Simulation summary

MgLaIrGe2 in No. 119, +1.2% [001] uniaxial strain
functional: HSE
computed band-gap energy: 0.00 eV

PbCd2SnSe4 in No. 69
functional: GGA-PBEsol
total energy with respect to the Pmmm-ordered phase: -19.26 meV atom⁻¹

Rb3AlF6 in No. 139, keeping the Cs3AlF6 lattice
functional: r2SCAN0
computed band-gap energy: 8.18 eV

Ag5Pd3 in No. 10
functional: GGA-PBEsol
θ_D from the mean sound velocity: 271.7 K

Ca2MoO4 in No. 139, keeping the Sr2MoO4 lattice
functional: GGA-PBEsol
near-Fermi-level density of states (DOS, window half-width ≈ 0.2 eV): 0.329 states/eV per atom

CoNiSi2 in No. 4, +3.6% isotropic strain within the (010) plane
functional: r²SCAN
lattice parameter a: 4.569 Å
b: 4.293 Å
lattice constant c: 4.579 Å
density: 6.426 g cm⁻³
mean nearest-neighbour (NN) spacing: 2.305 Å
shortest Ni nearest-neighbour distance: 2.312 Å

ordered NbSnS3.5Se0.5 in No. 156
functional: rVV10
formation energy: -0.74 eV per atom

WNi2Ga in No. 123
functional: MS2
cell volume per atom: 12.2 Å^3/atom

anti-ReO3-type Na3N
functional: GGA-PBEsol
lattice parameter a: 4.695 Å
density: 1.331 g cm⁻³
mean nearest-neighbour (NN) spacing: 2.347 Å
experiment: a = 4.725 Å (293 K, diffraction)

LiMgPdSn-type MnFeCoGa, (001) biaxial strain, ε_∥ = +1.5%, ε_⊥ = 0
functional: GGA-PBEsol
near-Fermi-level density of states (DOS, window half-width ≈ 0.2 eV): 1.045 states/eV per atom
average v_F: 0.997 10⁵ m/s
spin polarization near the Fermi level: 91.08 %
largest atomic spin magnetic moment: 2.520 μB
strain-induced change in total energy: 5.747 meV atom⁻¹
mean in-plane stress (negative in compression): 6.184 GPa

BiTe in No. 216
functional: MS1
cell volume per atom: 45.5 Å^3/atom
experiment: BiTe (P-3m1): volume 33.94 Å³/atom (diffraction)

Li5PSe in No. 123
functional: MACE-MPA-0 (machine-learned potential)
cell volume per atom: 15.4 Å^3/atom